Sc2BaOF6 (space group Amm2) / DFT-HSE06 / calculated band gap: 6.87 eV
KIrS2 (space group R-3m) / DD-r²SCANH with spin-orbit coupling / calculated band gap: 2.38 eV
Si6BiAs3 (space group P-3m1) / DFT-HSE06 / calculated band gap: 0.00 eV
NdNiGa2 (space group Cmmm) / DFT-PBE (remark: 4f levels left out) / calculated band gap: 0.00 eV
NaCuSe2 (space group Pnnm) / DFT-HSE06 / calculated band gap: 0.93 eV
SiH3F (space group Cmc21) / DFT-HSE06 / calculated band gap: 7.14 eV
Ir3MnNdB (space group P6/mmm) / DFT-r2SCAN (remark: 4f levels left out) / calculated band gap: 0.00 eV
HfLu2BaO6 (space group P21) / DFT-HSE06 / calculated band gap: 5.96 eV
RbK2As7 (space group P-1) / DD-RSH-CAM with spin-orbit coupling / calculated band gap: 2.52 eV
Pd3Na2H8 (space group Cmmm) / DFT-r2SCAN / calculated band gap: 0.00 eV
LuLa3S6 (space group P21/c), without spin polarization / DFT-r2SCAN / calculated band gap: 2.78 eV
PdCdF4 (space group I4/mcm) / DFT-HSE06 / calculated band gap: 3.37 eV
BePO3F (space group R3) / DD-r²SCANH / calculated band gap: 12.18 eV
TaCs2OI5 (space group I4mm) / DFT-HSE06 / calculated band gap: 1.85 eV
TiZrRa2O6 (space group Amm2) / r²SCANh / calculated band gap: 4.24 eV
CsBa2InPa2O9 (space group P3m1) / DFT-HSE06 / calculated band gap: 5.03 eV
CuAgF6 (space group P312) / DFT-HSE06 / calculated band gap: 2.26 eV
CdCu2GeS4 (space group Cmc21) / DFT-HSE06 / calculated band gap: 1.44 eV [expt.: CdCu2GeS4 (orthorhombic wurtzite-like, Pmn21): band gap = 2.05 eV (quoted from earlier experiment)]
SrSb2 (space group P21/m) / DFT-r2SCAN / calculated band gap: 0.00 eV
InZnKAs2 (space group I-4m2) / HSEsol / calculated band gap: 0.89 eV
SrSO4·H2O (space group P32), start: r²SCAN / GW (G₀W₀@r²SCAN) / calculated band gap: 9.45 eV
C3S2 (space group Cmce) / rev-vdW-DF2 / calculated band gap: 1.72 eV
CdTe (space group P6422) / DFT-r2SCAN / calculated band gap: 0.60 eV [expt.: CdTe (phase not stated): band gap = 1.44 eV (298 K, one of two phases listed, phase not identified)]
N2H8Br4 (space group P-42m) / DD-RSH-CAM with spin-orbit coupling / calculated band gap: 4.29 eV